DFT results

rSCAN gives Ga4PAsSb2 (P3m1, No. 156) a V/N of 25 Å³/atom.
Measurements on unstrained Bi2Pd (I4/mmm) find a volume of 24.46 Å³/atom (diffraction). optB88-vdW predicts that Bi2Pd (I4/mmm) (-2.4% uniaxial strain along [110]) has a V/N of 25 Å³/atom.
DFT-PBEsol gives NiAgIn (P3m1) a V/N of 16 Å³/atom.
DFT-r2SCAN gives SrCaTi2O6 (P4mm) a V/N of 12 Å³/atom.
PET-OMAD-S (machine-learned potential) predicts that Ti8C5 (R-3m, No. 166) ((0001) biaxial strain, ε = +1%) has a V/N of 12 Å³/atom.
DFT-PBE predicts that Ta2NbRu3 (P4/mmm, No. 123) ((001) biaxial strain, ε = -2%) has a V/N of 16 Å³/atom.
DFT-r2SCAN gives Ta3NbC2 (Cm) a V/N of 14 Å³/atom.
DFT-PBE gives V2NbMoO8 (Cmmm, No. 65) ((100) biaxial strain, ε = +2%) a V/N of 11 Å³/atom.
rVV10 gives GeSb2Se4 (R3m, No. 160) a V/N of 27 Å³/atom.
DFT-PBEsol predicts that TaNb3Se6 (Pm, No. 6) ((001) biaxial strain, ε = +2%) has a V/N of 20 Å³/atom.
DFT-PBEsol gives Ni6TiSi2 (P-6, No. 174) (9 GPa) a V/N of 11 Å³/atom.
MACE-MPA-0 (machine-learned potential) gives BiRuO3 (R3c, No. 161) a V/N of 13 Å³/atom.
DFT-PBEsol predicts that Hf2Zr3Ti3Si8 (Pmm2, No. 25) (3 GPa) has a V/N of 16 Å³/atom.
PET-OMAD-S (machine-learned potential) predicts that AgNiPBr (R3m) (at 4.5 GPa) has a V/N of 17 Å³/atom.
PW91 predicts that Ga4Al2PAs5 (Cm) (+3% biaxial strain in the (100) plane) has a V/N of 24 Å³/atom.
PET-OMat-S (machine-learned potential) predicts that Ge4Si (C2/m) (-0.8% biaxial strain in the (100) plane) has a V/N of 23 Å³/atom.